First-principles data

1. cubic ThO₂: HSE volume 14.5 Å³/atom; vs measured: volume 14.57 Å³/atom (diffraction)
2. KSb5S8 in Pc: GGA-PBEsol calculated band gap 1.32 eV; vs measured: optical gap 1.82 eV (crystalline)
3. Li2GeO3 in Cmc21: r²SCAN formation energy -2.13 eV/atom
4. orthorhombic PdGe: vdW-DF2 formation energy -0.28 eV/atom
5. CuBaSeF in P4/nmm, no. 129: GGA-PBE lattice constant a 4.252 Å, lattice constant c 9.225 Å; vs measured: a = 4.239, c = 9.122 Å
6. VYO₄ in I4₁/amd, no. 141, r2SCAN-optimized structure: r2SCAN with independent particles and r2SCAN's gap, at long wavelengths refractive index 2.13, birefringence 0.193; vs measured: refractive index 1.98 (zircon type, at 589 nm, synthetic), size of the birefringence 0.2268 (single crystal, at 589 nm, positive uniaxial)
7. Rh2TiSn in I4/mmm: PBE+D3 lattice constant a 4.093 Å, lattice constant c 7.314 Å
8. A15 V3Ga in Pm-3n: BLYP spin moment of V 0.12 μB
9. Ti2GeC MAX phase in P63/mmc: revPBE+D3 lattice constant a 3.026 Å, lattice constant c 12.813 Å; vs measured: a = 3.078, c = 12.934 Å (298 K)
10. beta-GaS in P6₃/mmc, no. 194: optB88-vdW bulk modulus 34 GPa; vs measured: bulk modulus 37 GPa
11. InCdCsTe₃ in C2/c, no. 15: vdW-DF2 calculated least direct gap 0.81 eV; vs measured: band gap 1.78 eV (direct)
12. Mn₃B₄ in Immm, no. 71: B3LYP spin moment of Mn 2.88 μB; vs measured: ordered moment 2.92 μB (powder, for Mn, Mn at 2(c) site, neutron diffraction)
13. HfPtSn in F-43m: vdW-DF2 formation energy -0.82 eV/atom
14. perovskite OsNaO₃: revPBE bulk modulus 145 GPa; vs measured: bulk modulus 152 GPa (orthorhombic perovskite, synchrotron XRD compression to 41 GPa)
15. Hg2SO4 in P2/c: r2SCAN0 lattice constant a 6.301 Å, lattice constant b 4.442 Å, lattice constant c 8.351 Å, cell angle β 92.34 degrees; vs measured: a = 6.28, b = 4.427, c = 8.367 Å (X-ray diffraction, on the paper's own axes)
16. NaSi₃BO₈ in P1̄, no. 2: r2SCAN+D4 elastic constant C33 122 GPa, elastic constant C44 60.4 GPa, elastic constant C66 40.4 GPa
17. KClO₄ in Pnma, no. 62: RPBE electronic permittivity 2.01
18. Rb5Li6B11O22 in C2: GGA-PBE lattice constant a 11.833 Å, lattice constant b 7.184 Å, lattice constant c 14.026 Å, cell angle β 107.87 degrees
19. C in Fd-3m: r2SCAN+D3 lattice constant a 3.553 Å; vs measured: a = 3.57 Å (cubic, 298 K)
20. Cu2ZnSnSe4 in I-42m: r2SCAN+rVV10, corrected for spin-orbit coupling calculated band gap 0.00 eV; vs measured: Cu2ZnSnSe4 (I-4): band gap 1.0 eV
21. corundum-type Ti₂O₃: r2SCANh bulk modulus 203 GPa; vs measured: bulk modulus 207.29 GPa (α-Al2O3 type, 300 K, adiabatic, Hill average of single-crystal constants, ultrasonic pulse)
22. cubic PbF₂: PET-MAD, Reuss's bound at 300 K, on a structure that the potential relaxed and DFT didn't bulk modulus 69 GPa; vs measured: bulk modulus 63 GPa (at 296 K, from adiabatic elastic data)
23. K₂B₄O₇ in P1̄, no. 2: revPBE+D3 formation energy -2.35 eV/atom; vs measured: K2B4O7 (phase not stated): formation enthalpy -796.9 kcal/mol (polycrystal, 298 K, solution calorimetry)
24. Hg₃Tl₂Te₄ in C2/c, no. 15: AM05 lattice constant a 12.823 Å, lattice constant b 7.402 Å, lattice constant c 13.921 Å, cell angle β 118.36 degrees